Calculated properties

We ran DFT-r2SCAN on MgZnSi2P4 (P2221) and found that its calculated energy band gap is 1.59 eV.
When InAlP2 (P1) is calculated with DD-RSH-CAM with spin-orbit coupling, the calculated energy band gap is 2.60 eV. Experiment gives In0.5Al0.5P (zincblende random alloy, F-43m) a smallest direct gap of 2.6 eV (film, low-temperature optical absorption).